Computed values

Within DFT-PBEsol, hexagonal Al3PdNiNd [P63/mmc, no. 194] ((0001) plane strained biaxially by -1.5%, remaining dimensions unchanged) is found to have a net magnetization of 0.56 Bohr magnetons per atom.
Within DFT-r2SCAN, alpha-SnCN2H5I3 [Amm2] (-1.5% uniaxial strain along [010]) is found to have a length of lattice vector a of 6.485 Å, a lattice parameter b of 8.643 Å, a lattice parameter c of 9.256 Å, a crystal density of 3.485 g/cc, a mean distance to the closest neighbouring atom of 1.702 Å and a minimum distance from Sn to its nearest neighbors of 2.981 Å. As measured, SnCN2H5I3 (Amm2) has a = 6.329, b = 8.955, c = 8.946 Å (340 K, diffraction, on the paper's own axes).